DFT results

We ran PBEsol on NdOBr (Cmme) (uniaxially strained by -0.75% along [100]) and found that its largest local magnetic moment (spin contribution) is 2.830 Bohr magnetons, its E_strain is 0.311 meV per atom and its axial stress under uniaxial loading (tensile positive) is -0.807 GPa.
We ran GW (G₀W₀@PBE) on YInGa2Al2P6 (Cm) ((010)-plane biaxial strain: -2.4%) and found that its calculated band gap Eg is 1.88 eV.
When SrAl2SnO6 (I-42m) is calculated with r²SCAN, the average electron effective mass is 0.37 m₀.
When Hf4Cr2CN (P-3m1) is calculated with PET-OMat-S (machine-learned potential), the mean atomic volume is 15.6 Å³/atom.
We ran PBE+D3(BJ) on WMoS2Se2 (P-6m2) ((0001)-plane biaxial strain: +0.5%) and found that its min. optical phonon freq. at Γ (imag. as negative) is 29.47 cm^-1.
When Sr3Cr2O5F2 (I4/mmm) is calculated with PBE+U, the length of lattice vector a is 3.975 Å and the c lattice constant is 20.83 Å.
We ran HSE06@PBE on a 2D sheet of ordered BiBr1.5I1.5 (+4.8% in-plane uniaxial strain perpendicular to the shortest lattice vector, other dimensions fixed) (remark: doubtful) and found that its electron affinity is 4.02 eV.
When L12 PtFe3 (Pm-3m) is calculated with r²SCAN, the N(E) within ~0.2 eV of EF is 0.945 states/eV per atom, the Fermi velocity averaged over the Fermi surface is 3.310 10⁵ m/s, the spin polarisation in the vicinity of the Fermi level is -72.44 % and the largest local magnetic moment (spin contribution) is 2.977 Bohr magnetons. Measurements on it find an ordered moment of 2.7 μB (ordered fcc, for Fe).
We ran PBEsol+D3 on ordered SnS0.5Se1.5 (C2/m) ((100)-plane biaxial strain: +2%) (remark: doubtful: the gap is so narrow that the bands may be inverted) and found that its average electron effective mass is 0.07 m₀.
We ran PBEsol on In3PSb2 (Imm2) (uniaxially strained by -1.5% along [100]) and found that its longest Sb–neighbour distance in the first coordination sphere is 2.821 Å and its mean transverse strain ε_trans is 0.415 %.
When NaBa2Ni3O6 (Fmmm) is calculated with r²SCAN, the total magnetic moment per atom is 0.00 μB per atom.
We ran GFN1-xTB (tight binding) on ordered Sn0.125Si0.875 (Pmm2) and found that its incompressibility is 83 GPa.
We ran PBE on SrCaZr2O6 (P4/mmm) and found that its crystallographic density Dx is 4.696 g/cm^3, its mean nearest-neighbour (NN) spacing is 2.250 Å, its length of lattice vector a is 5.878 Å, its c lattice constant is 4.156 Å and its ⟨d⟩ from the Zr site to its 6 NNs is 2.078 Å.
When ordered Hf0.5Zr0.5O2 (P21/c) ((001)-plane biaxial strain: -1.5%) is calculated with PBEsol, the mean atomic volume is 12.4 Å³/atom.
We ran CHGNet 0.3.0 (machine-learned potential) on Ag (under an applied pressure of 6 GPa) and found that its mean atomic volume is 16.9 Å³/atom. Experiment gives Ag (Fm-3m) at ambient pressure a volume of 17.05 Å³/atom (293 K, diffraction).
When Ga2Al2PAs3 (Cm) (uniaxially strained by +2% along [100]) is calculated with GFN1-xTB (tight binding), the mean atomic volume is 22.7 Å³/atom.
When RuIr3O8 (R-3) is calculated with PBE, the arithmetic mean of the Voigt and Reuss shear moduli is 147.9 GPa, the Young's modulus (Voigt–Reuss–Hill average) is 380.5 GPa, the elastic modulus C11 is 500.5 GPa, the elastic modulus C12 is 201.2 GPa, the elastic modulus C13 is 186.8 GPa and the elastic modulus C33 is 517.0 GPa.
When ilmenite-type MnSnO3 (under an applied pressure of 6 GPa) is calculated with PBE0, the largest local magnetic moment (spin contribution) is 4.564 Bohr magnetons.
We ran PBE+D3 on Sn2S2SeTe (P3m1) ((0001)-plane biaxial strain: +1%) and found that its mean atomic volume is 26.6 Å³/atom.
When Mo3ReS4Se4 (P3m1) (+2% biaxial strain in the (0001) plane) is calculated with LDA (remark: doubtful), the N(E) within ~0.4 eV of EF is 0.295 states/eV per atom.
When ZnO is calculated with HSE06, the calculated min. direct gap is 2.510 eV. Experiment gives it a band gap of 3.37 eV (wurtzite, bulk).
We ran PBE on a 2D sheet of TiSSe (remark: doubtful) and found that its N(E) within ~0.2 eV of EF is 0.174 states/eV per atom.
We ran HSE03 on In2AlAs3 (Imm2) and found that its calculated band gap Eg is 0.99 eV.
We ran HSE06 on rock-salt GeTe (remark: doubtful: the step to a band edge, which was taken from another method's bands, may not hold here) and found that its calculated min. direct gap is 0.319 eV.
When ordered Mg0.375Zn0.625O (Amm2) is calculated with PBE, the crystallographic density Dx is 4.257 g/cm^3, the mean nearest-neighbour (NN) spacing is 1.969 Å, the length of lattice vector a is 6.588 Å, the b lattice parameter is 7.910 Å and the c lattice constant is 7.903 Å.
When Al7P4As3 (R3m) (R3m ordered phase, 14% dissimilar pairs) is calculated with r²SCAN (remark: doubtful: it includes the strain energy of another functional's geometry), the relative energy taking the R3m atomic ordering with 43% unlike-species pairs as zero is 0.003 meV per atom.
We ran GFN1-xTB (tight binding) on Ti3SeS2 (Cm) and found that its N(E) within ~0.2 eV of EF is 1.994 states/eV per atom.
When Ca3P2 (P-3m1) (-1% uniaxial strain along [11-20]) is calculated with PBEsol, the reciprocal of the direction-averaged inverse hole effective mass is 0.463 m₀, the E_strain is 0.166 meV per atom and the axial stress under uniaxial loading (tensile positive) is -0.269 GPa.
We ran r²SCAN on TiO2 (P3121) and found that its formation energy is -3.22 eV per atom. As measured, TiO2 (rutile, P42/mnm) has a formation enthalpy of -218 kcal/mol (298 K).
We ran PBEsol+U on Mg4HfTiO8 (P2221) (remark: doubtful) and found that its average electron effective mass is 5.23 m₀.
When Ga2O2Se (I4/mmm) is calculated with AM05 (remark: without LO-TO splitting), the highest-frequency Γ mode without LO–TO splitting is 643 cm^-1.
We ran PBE on LaInV2O8 (I-4m2) (remark: doubtful) and found that its reciprocal of the direction-averaged inverse hole effective mass is 3.791 m₀.